Task: estimate the PBE0 result for GaBAs2 [P-4m2] (at 4 GPa).
Answer: calculated E_gap 1.6 eV

Q: What does HSE06 give for PbGeCO6 [P2] (at 2.5 GPa)?
A: The calculated E_gap is 2.5 eV.

Q: What does r2SCAN+rVV10 give for a freestanding sheet of GeSe2 (germanium diselenide) (remark: doubtful: the gap is so narrow that the bands may be crossed or inverted)?
A: The calculated E_gap is 0.1 eV.

Task: estimate the revTPSS result for CaIn2 [P63/mmc] (-2.4% biaxial strain in the (0001) plane).
Answer: calculated E_gap 0.0 eV

Q: What does PBEsol give for MoGeSi [I4mm] (+3% biaxial strain in the (001) plane)?
A: The calculated E_gap is 0.0 eV.

Task: estimate the PBEsol result for VWC2 [P3m1] (on the lattice of TaWC2).
Answer: calculated E_gap 0.0 eV

Task: estimate the PBE result for FeNiO2 [P3m1] (-1.2% biaxial strain in the (0001) plane).
Answer: calculated E_gap 0.0 eV

When unstrained CsCu2Br3 (Cmcm) is measured, the optical gap is 3.89 eV (powder, photoluminescence excitation peak at room temperature).
Task: estimate the r2SCAN result for CsCu2Br3 [Cmcm] (-1% uniaxial strain along [010]).
Answer: calculated E_gap 1.9 eV